* Sc$_2$AlN$_3$ (P-3m1, trigonal): DFT-PBE mean clamped-ion dielectric constant 9.284
* ordered AgCl$_{0.5}$Br$_{0.5}$ (R-3m, rhombohedral), +1.5% equibiaxial strain in (0001): DFT-PBE (remark: doubtful) mean clamped-ion dielectric constant 5.432
* cubic BAs (F-43m): DFT-PBE mean clamped-ion dielectric constant 9.868
* AlSb (F-43m): PBE+D3(BJ) mean clamped-ion dielectric constant 11.65, mean long-wavelength refractive index 3.413, birefringence (n$_e$ − n$_o$) 0.000 [measured: electronic permittivity = 10.24, refractive index = 3.4 (approximate)]
* LaSc$_2$S$_4$I (P4/mmm, tetragonal): DFT-PBEsol (remark: doubtful) mean clamped-ion dielectric constant 6.349, mean long-wavelength refractive index 2.520
* Mg3PAs (Pmm2), +3% biaxial strain in the (001) plane: DFT-PBEsol (remark: doubtful) mean clamped-ion dielectric constant 8.438
* zinc-blende cadmium sulfide: PBE+D3(BJ) (remark: doubtful) mean clamped-ion dielectric constant 6.264, mean long-wavelength refractive index 2.503 [measured: electronic permittivity = 5.27 (zincblende), refractive index = 2.5 (hawleyite, at 589 nm)]
* chlorargyrite (silver chloride), initially P21/m: DFT (r2SCAN) mean clamped-ion dielectric constant 4.523, mean long-wavelength refractive index 2.127, birefringence (n$_e$ − n$_o$) 0.000 [measured: electronic permittivity = 4 (square of refractive index), refractive index = 2.096 (chlorargyrite, at 486 nm)]
* ordered Mg$_{0.25}$Zn$_{0.75}$O (Pmm2, orthorhombic), +1.5% equibiaxial strain in (001): DFT-PBE (remark: doubtful) mean clamped-ion dielectric constant 4.487, mean long-wavelength refractive index 2.118
* HfSi$_5$C$_6$ (P3m1, trigonal): DFT-PBE (remark: doubtful) mean clamped-ion dielectric constant 9.142, mean long-wavelength refractive index 3.024
* Ba$_4$PdO$_6$ (R-3c, rhombohedral): DFT-PBE (remark: doubtful) mean clamped-ion dielectric constant 5.266, mean long-wavelength refractive index 2.295
* B$_4$N$_3$P (Imm2, orthorhombic): PBE+D3(BJ) (remark: doubtful) mean clamped-ion dielectric constant 6.832, mean long-wavelength refractive index 2.614